Computed values

compound, symmetry, case, method, computed band gap [eV], observed
V2Cu2C, R-3m, on the lattice of V2Pd2C, HSE06 hybrid DFT, 0.00, -
orthorhombic Bi2Ca4SrO2, "Pmm2, #25", -, HSE06 hybrid DFT, 1.16, -
triclinic In2Bi2SO5, "P1, #1", -, rev-vdW-DF2, 1.54, -
orthorhombic Cd2MgTe3, "Cmc21, #36", "ε = -2.25% along [001], all other strain components zero", DSH, 2.67, -
hexagonal BaFCl, "P-6m2, #187", -, PBEsol+D3(BJ), 4.90, -
trigonal GeSi3, "P3m1, #156", at 2 gigapascals, B1WC, 1.04, -
rhombohedral YRbSe2, "R-3m, #166", -, HSE06 hybrid DFT, 2.84, -
tetragonal AlMg2AuTe4, "I-42m, #121", at 1.5 gigapascals, r2SCAN meta-GGA, 1.79, -
AgAlSe2, P3m1, +1.5% uniaxial strain along [1-100], HSE06 hybrid DFT, 1.86, "unstrained AgAlSe2 (chalcopyrite, I-42d): band gap = 2.55 eV"
CaPbTi2O6, Pmm2, -, HSE06 hybrid DFT, 3.96, -
tetragonal InBa2O3Cl, "P4/nmm, #129", -, evGW0@r2SCAN, 3.60, -
monoclinic Zn2CaPCl3, "Pm, #6", -, GW (G₀W₀@HSE06), 3.79, -
Pb6CdSe7, I4/mmm, -1% biaxial strain in the (110) plane, HSE06 hybrid DFT, 0.87, -
trigonal Rh2Pt, "P-3m1, #164", constrained to the PtPd2 lattice, DFT-LDA, 0.00, -
monoclinic Ca3NF3, "P21/m, #11", -, RS-DDH, 4.64, -
rhombohedral CdPb4STe4, "R3m, #160", -, r2SCAN+rVV10, 0.74, -
tetragonal Ir3Zr2Mg, "P4/mmm, #123", -, BEEF-vdW, 0.00, -
wurtzite-derived beryllium silicon nitride, -, at 5 gigapascals, DD-PBE0, 7.10, -
FeSi-type ruthenium monosilicide, -, +1.5% [001] uniaxial strain, HISS, 0.90, unstrained RuSi (P213): band gap = 0.31 eV (activated resistivity)
MgZrN2, R-3m, "+2% biaxial strain in the (0001) plane, other dimensions held", GLLB-SC, 2.67, -
monoclinic BiNiIn2AgSb, "C2, #5", at 4 gigapascals, DFT (PBEsol), 0.00, -
orthorhombic Sn2CaTe3, "Immm, #71", -, PBEsol0, 1.41, -
tetragonal NbHfSc2O, "P4/mmm, #123", -, HSE06 hybrid DFT, 0.00, -
Cu3In2RhO6, C2/m, -, DFT (PBEsol), 0.69, -
rhombohedral RuW, "R3, #146", -, r2SCAN meta-GGA, 0.00, "RuW (phase not stated): band gap = 0 eV (a metal, no gap)"
monoclinic AuWSe4, "P2/m, #10", -, HSE06 hybrid DFT, 0.00, -
Rh2O3(II)-type gallium oxide, -, "(010) plane strained biaxially by +1%, remaining dimensions unchanged", DSH, 5.26, "unstrained Ga2O3 (monoclinic, C2/m): band gap = 4.9 eV"
monoclinic MoTiS3Se, "Cm, #8", constrained to the TiZrS3Se lattice, optB86b-vdW, 0.00, -
inverse perovskite SnCa3O, -, -, HSE06 hybrid DFT, 0.39, -
tetragonal PdPtHf4, "P4/mmm, #123", -, rev-vdW-DF2, 0.00, -
wurtzite gallium phosphide, "P63mc, #186", under biaxial strain of -1.5% in the (11-20) plane, HSE06 hybrid DFT, 1.89, "GaP (P63mc): band gap = 2.19 eV (nanostructure, film, 10 K, photoluminescence excitation)"
orthorhombic Zn3Rh6NbHf2, "Immm, #71", -2.25% [010] uniaxial strain, PBEsol+DMFT, 0.00, -